{"formula": "Ga3NAs2", "sg": "I-4m2", "xc": "PBE", "remark": "without LO-TO splitting", "top optical phonon [cm-1]": 422}
{"formula": "rhombohedral KNbO3", "sg": "R3m", "case": "at 4 GPa", "xc": "PW91", "remark": "without LO-TO splitting", "top optical phonon [cm-1]": 574, "observed": "KNbO3 (R3m) at ambient pressure: highest zone-centre phonon 600 cm⁻¹ (A1(TO) frequency)"}
{"formula": "stannite-type HgCu2GeS4", "case": "+2.25% biaxial strain in the (001) plane", "xc": "SevenNet-0+D3(BJ) (machine-learned potential)", "remark": "without LO-TO splitting", "top optical phonon [cm-1]": 345}
{"formula": "orthorhombic ordered Sn0.125Si0.375Ge0.5", "sg": "No. 25", "xc": "PET-OMat-S (machine-learned potential)", "remark": "without LO-TO splitting", "top optical phonon [cm-1]": 390}
{"formula": "Ni2Cu3Al3", "sg": "C2/m", "xc": "EAM (force field)", "remark": "doubtful: it relaxed to a cell whose proportions differ from the given one's by over 8%; without LO-TO splitting", "top optical phonon [cm-1]": 308}
{"formula": "tetragonal Ti2CaBaO6", "sg": "No. 99", "xc": "rigid-ion Morse (force field)", "remark": "doubtful: it relaxed to a cell whose proportions differ from the given one's by over 8%; without LO-TO splitting", "top optical phonon [cm-1]": 748}
{"formula": "CuAu-ordered AlGaN2", "sg": "P-4m2", "case": "+2% biaxial strain in the (001) plane, other dimensions held", "xc": "PBEsol", "remark": "without LO-TO splitting", "top optical phonon [cm-1]": 649}
{"formula": "Ti4AlN3", "sg": "P63/mmc", "case": "+2% biaxial strain in the (0001) plane", "xc": "PBEsol", "remark": "without LO-TO splitting", "top optical phonon [cm-1]": 603, "observed": "unstrained Ti4AlN3 (P63/mmc): highest zone-centre phonon 596 cm⁻¹ (highest Raman-active mode, E1g, Raman spectroscopy)"}
{"formula": "orthorhombic Hf2GeSiO8", "sg": "No. 65", "xc": "MACE-MPA-0 (machine-learned potential)", "remark": "without LO-TO splitting", "top optical phonon [cm-1]": 802}
{"formula": "B1 indium(III) nitride", "case": "+1.6% biaxial strain in the (001) plane", "xc": "MACE-MPA-0 (machine-learned potential)", "remark": "without LO-TO splitting", "top optical phonon [cm-1]": 269, "observed": "InN (F-43m): highest zone-centre phonon 457 cm⁻¹ (film, Raman scattering)"}
{"formula": "L12 Pt3Mn", "sg": "No. 221", "xc": "SevenNet-l3i5 (machine-learned potential)", "remark": "without LO-TO splitting", "top optical phonon [cm-1]": 197}
{"formula": "orthorhombic hafnium germanate", "sg": "No. 59", "xc": "PBE", "remark": "without LO-TO splitting", "top optical phonon [cm-1]": 681}
{"formula": "trigonal HfSiC2", "sg": "No. 156", "case": "+2.25% shear strain between [1-100] and [0001]", "xc": "PBE", "remark": "without LO-TO splitting", "top optical phonon [cm-1]": 804}
{"formula": "rhombohedral PdCoIr2Si8", "sg": "No. 166", "xc": "MACE-MPA-0 (machine-learned potential)", "remark": "without LO-TO splitting", "top optical phonon [cm-1]": 355}
{"formula": "Li2AgTaO4", "sg": "P-6m2", "xc": "PET-MAD-S 1.6 (machine-learned potential)", "remark": "without LO-TO splitting", "top optical phonon [cm-1]": 730}
{"formula": "SnSSe", "case": "two-dimensional (2D) nanosheet", "xc": "PBEsol", "remark": "without LO-TO splitting", "top optical phonon [cm-1]": 327}
{"formula": "hexagonal ordered Ge0.5Si0.5O2", "sg": "No. 173", "xc": "PBE", "remark": "without LO-TO splitting", "top optical phonon [cm-1]": 1154}
{"formula": "cubic ordered Hf0.25Zr0.75S2", "sg": "No. 215", "xc": "LDA", "remark": "without LO-TO splitting", "top optical phonon [cm-1]": 392}
{"formula": "rock-salt CaS", "sg": "Fm-3m", "case": "-0.75% biaxial strain in the (001) plane", "xc": "PBE", "remark": "without LO-TO splitting", "top optical phonon [cm-1]": 228, "observed": "unstrained CaS (Fm-3m): highest zone-centre phonon 229 cm⁻¹ (single crystal, infrared reflection)"}
{"formula": "monoclinic Bi4SrBaO12", "sg": "No. 10", "xc": "MACE-MPA-0 (machine-learned potential)", "remark": "without LO-TO splitting", "top optical phonon [cm-1]": 580}
{"formula": "wurtzite ZnO", "sg": "P63mc", "case": "+2% uniaxial strain along [1-100]", "xc": "Tersoff (force field)", "remark": "without LO-TO splitting", "top optical phonon [cm-1]": 692, "observed": "ZnO (P63mc): highest zone-centre phonon 552 cm⁻¹ (the silent B1 mode, at 10 K, by inelastic neutron scattering, on a single crystal)"}
{"formula": "orthorhombic ordered Ge0.125Si0.875", "sg": "No. 38", "case": "at 4.5 GPa", "xc": "GFN1-xTB (tight binding)", "remark": "without LO-TO splitting", "top optical phonon [cm-1]": 481}
{"formula": "Mg3ZnGe2O8", "sg": "R-3m", "xc": "MACE-MPA-0 (machine-learned potential)", "remark": "without LO-TO splitting", "top optical phonon [cm-1]": 695}
{"formula": "cubic NiCuV6", "sg": "No. 200", "xc": "optB88-vdW", "remark": "without LO-TO splitting", "top optical phonon [cm-1]": 318}